At the HSE06 level, As16Be8PtSi4Sn3 [#82] shows a theoretical band gap of 0.00 eV. According to r2SCAN, against HSE06's band edges, H in an interstitial position in Ag3AsS4 [#31] has a defect's donor level, below the conduction-band bottom of 0.67 eV, a defect's deepest level, from the nearer band edge of 0.67 eV, a defect's acceptor level, above the valence-band top of 0.89 eV and a formation energy of interstitial H⁺ at the valence-band top of 0.25 eV. At the r²SCAN level, Gd2O3 [#206] (remark: the magnetic order is undecided) shows a largest atomic moment of 6.86 μB, a magnetisation of 0.00 T and a lead of parallel spins over the best other order of -5 meV per magnetic atom. At the r²SCAN level, Ba2O3Zn [#15] shows a density of 6.16 g/cm³, an energy above competing phases of -28 meV/atom and a cohesive energy of 4.78 eV/atom. According to r²SCAN, In2SnTe [#115] has a shear modulus of 18 GPa and a Young's modulus of 46 GPa. At the r²SCAN level, a dilute solid solution of ruthenium in Hf3N4Y [#194] shows a heat of solution of Ru of 1.87 eV, a heat of solution of Ru at saturation of 1.99 eV and a change of volume by one atom of Ru of -3.1 Å³. According to r²SCAN, FeBe3 [Pm-3m] has a largest atomic moment of 1.85 μB, a magnetisation of 0.59 T, a size of the spin polarisation at Fermi level of 57 % and a lead of parallel spins over the best other order of 184 meV per magnetic atom. According to r2SCAN+rVV10, InTe2Y3 [#71] has a magnetic moment of 0.00 μB/atom. According to r²SCAN, Al6Mg4O12Se [#217] has a bulk modulus of 107 GPa. At the r2SCAN+rVV10 level, CdPSbSn [#24] shows a density of 5.40 g/cm³, an energy above competing phases of 44 meV/atom and a cohesive energy of 2.85 eV/atom. At the r²SCAN level, IrSn2 [#225] shows a bulk modulus of 130 GPa. At the HSE06 level, alpha-PbO2-type O2Ti shows a theoretical band gap of 4.20 eV. Experimentally, O2Ti (Pbcn) has a band gap of 3.18 eV (powder, nanostructure, valence-loss EELS and UV-VIS diffuse reflectance). According to r²SCAN, the (331) surface of Rh2SiZn [#225] has a work function of 4.68 eV. At the r²SCAN level, Cd6O8Sn [#225] shows a volume of 13.7 Å³/atom. At the r2SCAN+rVV10 level, the (20-1) surface of PdSe32Te7 [#1] (remark: may be polar) shows a surface energy of 0.24 J/m2. At the r2SCAN+rVV10 level, GeO8Zr3 [#121] shows a formation energy of -3.34 eV/atom. At the r²SCAN level, the (20-1) surface of Ca2Zn3Ga [Cm] shows a surface energy of 0.73 J/m2. At the r²SCAN level, InPdY [#189] shows a magnetic moment of 0.00 μB/atom. According to r²SCAN, CeCu2Sn2 [P4/nmm] has a density of 7.93 g/cm³, an energy above competing phases of -28 meV/atom, a cohesive energy of 4.10 eV/atom and a states at Fermi level of 0.46 per eV per atom. At the G0W0 from r2SCAN level, Ba3O5Si [#140] shows a theoretical band gap by G0W0 of 5.69 eV. At the r²SCAN level, N3Th4 [#139] shows a volume of 19.5 Å³/atom. At the r²SCAN level, AgCd2AlO4 [I-42m] shows a density of 6.14 g/cm³, an energy above competing phases of 92 meV/atom and a cohesive energy of 4.11 eV/atom. According to r²SCAN, Ba8CrNb7O28 [Cm] has a density of 4.21 g/cm³, an energy above competing phases of 118 meV/atom and a cohesive energy of 6.28 eV/atom. According to vdW-DF-cx, InAsTe3 [P21/m] has a density of 6.54 g/cm³, an energy above competing phases of 8 meV/atom and a states at Fermi level of 0.13 per eV per atom. At the G0W0 from r2SCAN level, GeO4Ti [#65] (start: r²SCAN) shows a least direct gap by G0W0 from r2SCAN of 3.19 eV and an excess of the least direct gap over the band gap by G0W0 from r2SCAN of 0.00 eV. At the r2SCAN+rVV10 level, Ge7Sn24Te32W [#160] shows a formation energy of -0.17 eV/atom. At the r2SCAN+rVV10 level, In3Rh2Sc3 [#189] shows a magnetic moment of 0.00 μB/atom. According to r²SCAN, Cu2MgS2SiTe2 [#5] has a magnetic moment of 0.00 μB/atom. At the r2SCAN+rVV10 level, CoSi3P3 [P21] shows a volume of 15.3 Å³/atom. According to learned potential, on a structure that it relaxed and DFT didn't, the (111) surface of L12 FeNi3 (slab: large) has an adsorption energy of F by a learned potential, on a structure that it relaxed and DFT didn't of -0.473 eV. According to r²SCAN, Sn2Th [#63] has a density of 9.09 g/cm³, an energy above competing phases of -52 meV/atom, a cohesive energy of 4.74 eV/atom and a states at Fermi level of 0.35 per eV per atom. At the HSE06 level, CuRhS4Sn [#74] shows a theoretical least direct gap of 1.72 eV, a density of 5.25 g/cm³ and an energy above competing phases of -79 meV/atom.